DFT results

Compound; Symmetry; Case; Theory; Theoretical bandgap [eV]; observed
ordered Nb2In0.5Ga0.5C; #187; -; BEEF-vdW; 0.0; -
Mg1 O2 Sr1; #129; -; HSE06 hybrid DFT; 4.8; -
Mg2 Pb1 S3; #164; +2% biaxial strain in the (0001) plane; WC; 1.3; -
Co1 In1 Si1; #11; +1% biaxial strain in the (010) plane; vdW-DF3-opt2; 0.0; -
At1 Cl2 Li3; #44; +2.4% biaxial strain in the (001) plane; HSE06 hybrid DFT; 4.3; -
Co1 Ir3; #221; -; HSE12s; 0.0; -
Au1 Ca2 Co3; #166; +1% biaxial strain in the (10-10) plane; HISS; 0.0; -
Al9 La1 Sc2; #166; -; HSE12+SOC; 0.0; -
Se6 Sn1 Ta1 Ti1; #156; -2% biaxial strain in the (10-10) plane; BEEF-vdW; 0.0; -
Al2 Ga1 Ge3 P3 S3; #157; -; HISS; 1.9; -
Cd1 Li1 O4 V1; #63; at 5 GPa; r2SCAN meta-GGA; 3.3; -
ordered Hf1.5Ti0.5CN; #187; -; HSE06 hybrid DFT; 0.0; -
B2 N1 P1; #115; -; HSE06 hybrid DFT; 1.3; -
Nb2VRh; Ama2; -; DFT (PBEsol); 0.0; -
As2 Ba1 Mg2 O8; #148; -; r2SCAN meta-GGA; 4.6; -
Cu3 Ru1; #65; -; HSE06 hybrid DFT; 0.0; -
Au1 K3 O2; #72; -; optB88-vdW; 2.0; -
indium bismuthide; #129; +0.75% shear strain between [100] and [001]; HSEsol; 0.0; -
ZrTiNiSi3; Amm2; -; HSE06 hybrid DFT; 0.0; -
Ga1 Mg5 Sn1; #123; -; HSE06 hybrid DFT; 0.0; -
Al5 As2 Bi1 Se3; #25; -; HSE12s+SOC; 1.0; -
Hf3 Mo1 Si2; #10; -; WC; 0.0; -
strontium metaniobate; #55; -; HSE06 hybrid DFT; 4.2; SrNb2O6 (P21/c): band gap 4.18 eV (powder, UV-vis diffuse reflectance absorption edge)
NbVF6; I4/mmm; +1% uniaxial strain along [110], other dimensions held; DFT-LDA; 0.0; -